Crystal & Symmetry & System & experiment & Theory & Volume [Å³/atom] \\
\hline
Au2 B2 C1 La1 & I4/mmm & - & - & hybrid DFT (HSE06) & 14.5 \\
Ag2 Au1 & Immm & - & - & EAM (force field) & 16.8 \\
Ag3 Na3 Sb2 & R$\bar{3}$m & - & - & vdW-DF2 & 28.4 \\
Cu2Ga2SeTe3 & C2 & -1.2% biaxial strain in the (001) plane & - & DFT (r2SCAN) & 25.5 \\
Co2 Ni1 Sn4 & R$\bar{3}$m & - & - & BLYP & 20.0 \\
CdI2-type HfS$_{2}$ & - & at 8 GPa & - & HSE06+D3 & 19.2 \\
C4 N2 Ti1 V5 & C2 & - & - & PET-OMAD-S (machine-learned potential) & 8.8 \\
W & P6/mmm & - & W (Im-3m): volume = 15.85 Å³/atom (diffraction) & GAM & 16.3 \\